Calculated properties

Crystal; Symmetry; System; Functional; Remark; Result; expt.
cubic TiH2; -; -; rev-vdW-DF2; -; cell volume per atom 7.1 A^3/atom; volume 7.25 Å³/atom (diffraction)
anti-NiAs-type NbN; -; -; PET-OMAD-S (machine-learned potential); -; "C44 187.5 GPa; ν (Hill average) 0.256; v_L (polycrystal) 7.846 km/s; v_t (polycrystal) 4.494 km/s; Debye temperature derived from elastic moduli 679.9 K"; NbN (hexagonal epsilon-NbN, P63/mmc): Poisson's ratio 0.272 (ceramic, 300 K, ultrasonic interferometry), longitudinal speed of sound 8.77 km/s (ceramic, 300 K, ultrasonic interferometry), transverse speed of sound 4.91 km/s (ceramic, 300 K, ultrasonic interferometry), Debye temperature 738 K (ceramic, 300 K, from elastic constants, ultrasonic interferometry)
Cs2AgSbCl6 double perovskite; Fm-3m; +2.4% biaxial strain in the (111) plane; HSE06@PBE; -; calculated lowest direct band-gap energy E_dir 3.247 eV; -
AlBNP; P3m1, #156; +1% uniaxial strain along [11-20], other dimensions held; HSE06@PBE; -; calculated lowest direct band-gap energy E_dir 2.092 eV; -
antifluorite Mg2Ge; Fm-3m, #225; at 3 GPa; DFT (LDA); -; calculated band-gap energy 0.39 eV; Mg2Ge (Fm-3m) at ambient pressure: band gap 0.54 eV (polycrystal)
ordered SrTe0.5Se0.5; P4/mmm, #123; -; DFT-PBEsol; -; cell volume per atom 33.2 A^3/atom; -
B2 ScAl; Pm-3m, #221; -; DFT-PBEsol; -; calculated band-gap energy 0.00 eV; -
bcc Li; -; -0.75% biaxial strain in the (111) plane; DFT (r2SCAN); -; resistivity ρ at 300 K 10.0 micro-ohm cm; unstrained Li (bcc, Im-3m): resistivity 8.55 μΩ cm (273 K)
zinc-blende BP; F-43m; +3% biaxial strain in the (001) plane; DFT-PBEsol; -; "polycrystalline shear modulus in the Voigt-Reuss-Hill approximation 152.1 GPa; Young's modulus (Voigt–Reuss–Hill average) 336.2 GPa; E_strain 23.69 meV atom⁻¹; average in-plane stress (tensile positive) 10.52 GPa; ν (Hill average) 0.105"; unstrained BP (F-43m): shear modulus 136 GPa, Young's modulus 362 GPa (polycrystal, nanoindentation), Poisson's ratio 0.19
Sr2NH; R-3m; -; DFT-PBEsol; -; "calculated density 4.100 g/cm³; ⟨d_NN⟩ 2.627 Å; unit-cell parameter a 3.773 Å; unit cell dimension c 18.75 Å; mean distance between the hydrogen site and the 6 closest atoms 2.804 Å"; -
B19 MoPt; -; +1.5% biaxial strain in the (010) plane; DFT-PBEsol; -; "e-ph coupling constant 0.541; electronic MFP λ_e (T = 300 K) 5.398 nm"; -
L12 Ni3Si; -; -; DFT-PBEsol; doubtful: the average over energy may be far from the value at the Fermi level itself, and can even change the other way; "density of states within about 0.2 eV of the Fermi energy 0.552 states/eV per atom; average Fermi velocity 1.494 10⁵ m/s"; -
hcp Y; -; +1.5% biaxial strain in the (11-20) plane; DFT (r2SCAN); -; "density of states within about 0.2 eV of the Fermi energy 1.933 states/eV per atom; average Fermi velocity 2.698 10⁵ m/s; E_strain 3.831 meV atom⁻¹; average in-plane stress (tensile positive) 1.188 GPa"; -
Pd2CuAu; P3m1; -; DFT-PBEsol; -; "(ρλ)_avg over directions 8.685 10⁻¹⁶ Ω m²; resistivity–mean free path product in the basal plane 7.184 10⁻¹⁶ Ω m²; c-axis resistivity scaling figure of merit (ρ_0λ) 14.92 10⁻¹⁶ Ω m²; ν (Hill average) 0.367; v_L (polycrystal) 4.376 km/s; v_t (polycrystal) 2.006 km/s"; -
ordered Cd0.5Zn0.5Se; P3m1, #156; -; PET-OMAD-S (machine-learned potential); -; cell volume per atom 25.2 A^3/atom; -
B2 CoAl; Pm-3m; at 3 GPa; EAM (force field); -; cell volume per atom 10.7 A^3/atom; -
Al3P2N; P3m1; -; DFT (LDA); -; "C44 43.86 GPa; ν (Hill average) 0.296; Vickers hardness predicted by an empirical model 7.613 GPa; v_L (polycrystal) 8.121 km/s; v_t (polycrystal) 4.373 km/s; Debye temperature derived from elastic moduli 571.3 K"; -
PtAg; R-3m, #166; on the lattice of PtCu; revPBE; -; "density of states within about 0.2 eV of the Fermi energy 0.368 states/eV per atom; average Fermi velocity 8.573 10⁵ m/s"; -
MgAg; R-3m, #166; -; PET-OMAD-S (machine-learned potential); -; cell volume per atom 17.7 A^3/atom; MgAg (Pm-3m): volume 16.85 Å³/atom (diffraction)
K3OI; Pm-3m, #221; -; DFT-PBEsol; -; cell volume per atom 29.2 A^3/atom; volume 29.49 Å³/atom (diffraction)
rocksalt ZrC; -; -; CHGNet 0.3.0 (machine-learned potential); -; cell volume per atom 13.1 A^3/atom; volume 12.98 Å³/atom (298 K, diffraction)
LiMgAgSn; F-43m, #216; -; DFT-PBEsol; -; cell volume per atom 18.3 A^3/atom; -
β-Li3N; -; -; DFT (r2SCAN); -; cell volume per atom 8.4 A^3/atom; Li3N (P6/mmm): volume 11.36 Å³/atom (diffraction)
RuPtAgTa; F-43m, #216; -; DFT-PBEsol; without LO-TO splitting; highest Γ-point phonon frequency 204 cm^-1; -